First-principles data

- CsRbPtCl6 in No. 216: PBE average volume per atom 31.5 A^3/atom
- HgMg3S2Te2 in No. 1: PBEsol average volume per atom 28.0 A^3/atom
- InGaAl4N6 in No. 8: PET-OMAD-S+D3(BJ) (machine-learned potential) average volume per atom 11.2 A^3/atom
- Pt3Sn in No. 166: PET-OMat-S (machine-learned potential) average volume per atom 16.7 A^3/atom [experiment: Pt3Sn (Pm-3m): volume = 16.00 Å³/atom (diffraction)]
- ZrN in No. 194: PET-MAD-S 1.6 (machine-learned potential) average volume per atom 12.0 A^3/atom [experiment: ZrN (Fm-3m): volume = 11.99 Å³/atom (diffraction)]
- BiSbS3 in R3m: PBE+D3(BJ) average volume per atom 24.5 A^3/atom
- Cu3Au-type Pd3Sn: PBE average volume per atom 16.5 A^3/atom [experiment: volume = 15.61 Å³/atom (diffraction)]
- Ga2TeSe in No. 8: PBE+D3(BJ) average volume per atom 27.3 A^3/atom